Measurements on MnPd3 (I4/mmm) find a volume of 14.83 Å³/atom (diffraction). Calculations on rhombohedral intermetallic MnPd3 in R-3m, no. 166 with BEEF-vdW yield a cell volume per atom of 16 Å³ per atom.
With LDA, we obtain for hexagonal intermetallic Mg5Zn in P-6m2, no. 187 a cell volume per atom of 20 Å³ per atom.
Calculations on trigonal Hf3S4Se2 in P3m1, no. 156 with r2SCAN+D3(BJ) yield a cell volume per atom of 23 Å³ per atom.
With HSE06, we obtain for tetragonal intermetallic CoNi2Ga3 in P4/mmm, no. 123 a B0 of 180 GPa.